Simulation summary

| Crystal | Space group | System | Method | Remark | Result | expt. |
|---|---|---|---|---|---|---|
| zinc-blende AlAs | F-43m | at 1 GPa | r2SCAN | - | volume 22.7 Å³ per atom | AlAs (F-43m) at ambient pressure: volume 22.67 Å³/atom (diffraction) |
| antifluorite K₂S | - | at 8 GPa | r2SCAN+D3(BJ) | - | calculated smallest direct gap 3.668 eV | - |
| IrO₂ | P4₂/mnm, tetragonal | - | PBEsol | - | lattice constant a 4.471 Å; lattice constant c 3.154 Å; density 11.81 g/cm³; mean distance to the nearest neighbour 1.953 Å; shortest distance from O to its first shell of neighbours 1.953 Å; longest distance from O to its first shell of neighbours 1.987 Å | a = 4.49, c = 3.14 Å (rutile), density 11.7 g/cm³ |
| ScGaN2 | R-3m | - | PBEsol on HSE06 bands + SOC | doubtful | electron mobility at 300 K (mean over directions) 272.1 cm²/(V s); electron mobility at 300 K (in the basal plane) 263.7 cm²/(V s); electron mobility at 300 K (along c) 288.8 cm²/(V s); electron mobility at 300 K (in the strained plane, on average) 263.7 cm²/(V s); electron mobility at 300 K (normal to the strained plane) 288.8 cm²/(V s); hole mobility at 300 K (mean over directions) 115.8 cm²/(V s) | - |
| RuPdSi2 | P4/mmm | - | PET-OMat-S (machine-learned potential) | - | elastic constant C44 24.80 GPa; Poisson's ratio (Hill average) 0.401; longitudinal speed of sound in a polycrystal 5.417 km/s; transverse speed of sound in a polycrystal 2.198 km/s; elastic Debye temperature 311.3 K | - |
| Li₃Sb | Fm3̄m, cubic | +1.6% uniaxial strain along [110] | PBEsol | - | density 3.434 g/cm³; mean distance to the nearest neighbour 2.809 Å; shortest distance from Sb to its first shell of neighbours 2.808 Å; longest distance from Sb to its first shell of neighbours 2.829 Å; mean transverse strain -0.282 % | unstrained Li3Sb (β, Fm-3m): density 3.34 g/cm³ (X-ray density) |
| Mo₂ZrCN₂ | P3m1, trigonal | - | PET-OMat-S (machine-learned potential) | - | elastic constant C44 47.28 GPa; Poisson's ratio (Hill average) 0.374; longitudinal speed of sound in a polycrystal 6.790 km/s; transverse speed of sound in a polycrystal 3.047 km/s; elastic Debye temperature 460.9 K | - |
| half-Heusler TaFeSb | - | - | PBEsol | - | calculated band gap 0.86 eV | band gap 0.53 eV (room-temperature FTIR reflectance) |
| zinc-blende ZnSe | - | - | r2SCAN+D3(BJ) | - | hole mass (harmonic mean over directions) 0.281 m_e | hole mass 0.6 m_e (zincblende, 300 K) |
| GaAl₂P₃ | I4̄m2, tetragonal | - | GW (G0W0 from PBE) | doubtful: the k-mesh, or the interpolation on it, may be too coarse | calculated band gap 2.24 eV | - |
| HfTi₂NbN₄ | P6̄m2, hexagonal | - | vdW-DF-cx | - | density of states within about 0.2 eV of the Fermi level 0.426 states/eV per atom | - |
| sphalerite-type CdTe | - | +1.5% biaxial strain in the (001) plane | PET-OMAD-S+D3(BJ) (machine-learned potential) | - | energy relative to the unstrained cell 1.598 meV/atom; mean in-plane stress, positive in tension 0.516 GPa | - |
| LiZnF₃ | Pm3̄m, cubic | - | PBEsol | - | density 3.440 g/cm³; mean distance to the nearest neighbour 2.148 Å; lattice constant a 3.967 Å; mean distance from the Li site to its 12 nearest neighbours 2.805 Å | - |
| antifluorite Na₂Se | - | +2% biaxial strain in the (001) plane | PBEsol | - | volume 26.7 Å³ per atom | unstrained Na2Se (Fm-3m): volume 26.31 Å³/atom (diffraction) |
| CaRh₂Ge₂ | I4/mmm, tetragonal | - | LDA | - | energy of formation -0.86 eV per atom | - |
| B2 ZnY | Pm3̄m, cubic | - | PBE+SOC | - | density of states within about 0.2 eV of the Fermi level 1.151 states/eV per atom; mean Fermi velocity 2.869 10⁵ m/s | - |
| TiVGe₂ | P4/mmm, tetragonal | - | PBEsol | - | density of states within about 0.2 eV of the Fermi level 0.844 states/eV per atom; mean Fermi velocity 2.473 10⁵ m/s; elastic constant C11 170.2 GPa; elastic constant C12 174.1 GPa; elastic constant C13 46.27 GPa; elastic constant C33 300.7 GPa | - |
| alpha-NiS | - | - | PET-OMAD-S (machine-learned potential) | - | elastic constant C44 10.05 GPa; Poisson's ratio (Hill average) 0.436; longitudinal speed of sound in a polycrystal 5.381 km/s; transverse speed of sound in a polycrystal 1.818 km/s; elastic Debye temperature 263.6 K | Debye temperature 373 K (calorimetric, low-temperature heat capacity) |
| Al₃S₂ | R32, rhombohedral | - | LDA | - | density of states within about 0.2 eV of the Fermi level 0.381 states/eV per atom; elastic constant C11 56.10 GPa; elastic constant C12 69.88 GPa; elastic constant C13 14.23 GPa; elastic constant C33 91.93 GPa; elastic constant C44 -3.40 GPa | - |
| Sc2GaN3 | P-3m1 | - | HSE06 | - | calculated band gap 1.86 eV | - |
| AlSb | F-43m | +0.5% biaxial strain in the (001) plane | PET-OMat-S (machine-learned potential) | - | volume 30.4 Å³ per atom | unstrained AlSb (F-43m): volume 28.86 Å³/atom (diffraction) |
| BeAu | Pm-3m | - | PBEsol | - | bulk modulus 168 GPa | - |
| LaCu2Si2 | I4/mmm | - | PBE | - | volume 17.2 Å³ per atom | - |
| CrB-type TaB | - | - | PBEsol | - | density 14.34 g/cm³; mean distance to the nearest neighbour 2.135 Å; lattice constant a 3.266 Å; lattice constant b 8.647 Å; lattice constant c 3.145 Å; mean distance from the Ta site to its 7 nearest neighbours 2.416 Å | density 14 g/cm³ (ceramic, listed as bulk density), a = 3.276, b = 8.669, c = 3.157 Å (diffraction, on the paper's own axes) |